First-principles data

Q: What does r²SCAN give for rhombohedral boron carbide (R-3m, No. 166)?
A: The longitudinal sound velocity is 14.0 km s⁻¹, the shear wave velocity is 8.71 km s⁻¹ and the Debye characteristic temperature is 1462 K.
In experiments on B4C (R-3m), the longitudinal speed of sound is 14.07 km/s (ceramic, ultrasonic), the transverse speed of sound is 8.87 km/s (ceramic, ultrasonic) and the Debye temperature is 1480 K (polycrystal, from elastic constants, ultrasonic pulse-echo overlap).

Task: estimate the r2SCAN+D3 result for Nb3Au (Pm-3n, No. 223).
Answer: longitudinal sound velocity 5.04 km s⁻¹, shear wave velocity 2.50 km s⁻¹ and Debye characteristic temperature 314 K
Experiment gives Nb3Au (Pm-3n) a Debye temperature of 253 K (by calorimetry).

Task: estimate the revTPSS result for CsCl-type TmCd (Pm-3m).
Answer: longitudinal sound velocity 3.40 km s⁻¹, shear wave velocity 1.83 km s⁻¹ and Debye characteristic temperature 204 K

Q: What does revPBE give for Ba2BiFeS5 (Pnma)?
A: The longitudinal sound velocity is 3.19 km s⁻¹, the shear wave velocity is 1.86 km s⁻¹ and the Debye characteristic temperature is 199 K.